Ag3Al [C2/m], Pb substituting for Al, 1 in 8 | r2SCAN+SOC | density of states within about 0.4 eV of the Fermi level 0.275 states/eV per atom
monoclinic ordered CaMg0.5Hg1.5O3 [C2/m] | r2SCAN | bulk modulus 85 GPa
rhombohedral calcium gadolinium oxide (Ca3Gd4O9) [R3], Sr dopant on a Ca site (site 3 of 3), 1 in 6 | r2SCAN | calculated widest gap near the Fermi level 3.527 eV | calculated gap between filled and empty levels 3.527 eV
monoclinic hafnium niobium telluride (Hf2NbTe6) [C2/m], free-standing 2D crystal, 2 layers | r2SCAN+D3(BJ) | density of states within about 0.2 eV of the Fermi level 0.462 states/eV per atom
In2BiSb [P-4m2] | r2SCAN | density 6.308 g/cm³ | mean distance to the nearest neighbour 2.870 Å | mean distance from Sb to its 4 nearest neighbours 2.857 Å | mean distance from Bi to its 4 nearest neighbours 2.908 Å
monoclinic Pd-Ag compound Pd5Ag2(001) surface [C2/c], 10.7 Å film | EAM (force field) | surface energy 1.6 J/m2
La2InGaO6 [C2/m] | r2SCAN | formation energy -2.9 eV/atom
monoclinic Pt-Ni-Zn compound PtNiZn3(001) surface [C2/c], 8.6 Å film | vdW-DF-cx (remark: doubtful: it includes the strain energy of another functional's geometry) | surface energy 1.9 J/m2
monoclinic lithium aluminum sulfide (Li5AlS4) [P21/m], Mg dopant on an Al site, 1 in 4 | MS0 (remark: doubtful: it includes the strain energy of another functional's geometry) | substitution energy 2.0 eV
La2PdCu3As4 [P-4m2], neutral Cu-on-La antisite, 30-atom cell, from the pure elements | SevenNet-0 (machine-learned potential) | formation energy 4.2 eV
monoclinic titanium tin oxide (TiSn7O16) [C2] | HSE06 | mean distance from Ti to its 6 nearest neighbours 1.984 Å | mean distance from Sn to its 6 nearest neighbours 2.064 Å
monoclinic niobium telluride (Nb2Te3) [C2/m], (100) slab, 12.4 Å film | HSE06 | work function 4.7 eV
delafossite AgAlO2 [R-3m], Li dopant on an Al site, 1 in 16 | r2SCAN | lattice constant a 2.889 Å | lattice constant c 18.23 Å | mean distance from the doped site to its 6 nearest neighbours 2.065 Å | change in volume per atom -0.209 %
orthorhombic Ti-Co-Al compound TiCo6Al5(010) surface [Cmmm], 12.0 Å film | HSE12 | calculated band gap 0.0 eV
monoclinic strontium copper tantalum sulfide (SrCuTaS4) [P21/m], Mg dopant on a Cu site, 1 in 4 | r2SCAN | net spin moment of the cell 1 μB | largest spin moment on one atom 0.303 μB
CdSe [P42/mnm], (110) surface, 7.9 Å film | PBEsol | electron affinity 4.4 eV; vs experimental value: CdSe (hexagonal, P63mc): electron affinity = 4.95 eV
monoclinic Si(100) surface [C2/m], 12.0 Å film, hydrogen-capped | rVV10 | electron affinity 3.7 eV
monoclinic Sb4CuNiC2S4 [Cm] | PET-OMat-S (machine-learned potential) | formation energy 0.4 eV/atom
orthorhombic ordered ZnS0.25Se0.75 [Amm2] | HSE06 | calculated widest gap near the Fermi level 2.507 eV | calculated gap between filled and empty levels 2.507 eV
tetragonal sodium cadmium indium sulfide (NaCd2InS4) [I-42m] | MS1 | mean electron effective mass 0.22 m_e
hexagonal Ru-Ir compound RuIr [P-6m2], Ni dopant on an Ir site (next to 12 Ir), 25% Ni | TM (remark: doubtful: the average over energy may be far from the value at the Fermi level itself, and can even change the other way) | density of states within about 0.4 eV of the Fermi level 0.997 states/eV per atom
Fe2Ir [C2/m], (001) surface, 17.5 Å film | PBEsol | density of states within about 0.2 eV of the Fermi level 1.224 states/eV per atom | spin polarisation near the Fermi level 6.55 % | largest spin moment on one atom 2.523 μB
orthorhombic Ce-Al compound CeAl [Cmcm] | PBEsol | net magnetic moment 0.3 μB/atom; vs experimental value: saturation moment per atom = 0.8 μB (in a saturating field, 2 K, magnetisation at 140 kOe)
monoclinic Au-In-Sn compound Au6In2Sn(100) surface [C2/m], 4.3 Å film | HSE06 | calculated band gap 0.0 eV
tetragonal La-Ir-Au-Ga compound La2IrAu3Ga4 [P-4m2], neutral missing Ga atom (site 1 of 3), 30-atom cell, from the pure elements | BEEF-vdW (remark: doubtful: it includes the strain energy of another functional's geometry) | formation energy 0.9 eV
orthorhombic Fe-Pd compound FePd7 [Fmmm] | HSE06 | density of states within about 0.4 eV of the Fermi level 0.485 states/eV per atom | spin polarisation near the Fermi level -54.79 % | largest spin moment on one atom 3.847 μB
orthorhombic tantalum oxide (Ta2O5) [Cmmm], Rh dopant on a Ta site, 1 in 12 | PBEsol (remark: doubtful) | calculated widest gap near the Fermi level 0.878 eV; vs experimental value: undoped Ta2O5 (phase not stated): band gap = 4.2 eV (300 K)
NbOBr2, vanadium dopant on a Nb site in a sheet, 1 in 8 | r2SCAN | substitution energy 0.9 eV
tetragonal titanium vanadium oxide (Ti2VO6) [P42/mnm], neutral missing O atom (site 1 of 2), 36-atom cell, from the pure elements | HSE06 (remark: doubtful: it includes the strain energy of another functional's geometry) | formation energy 3.1 eV
LaYGe3 [Cmcm] | PBEsol | formation energy -0.8 eV/atom
tetragonal Mn-Ag-Zn compound MnAgZn [P4/nmm], neutral Mn antisite on the Zn site, 24-atom cell | HSE06 (remark: doubtful) | net spin moment of the cell 33.08 μB
beta-InSe [P63/mmc], Co substituting for Se, 6.25% Co | MGGAC (remark: doubtful) | net spin moment of the cell 1 μB | largest spin moment on one atom 1.757 μB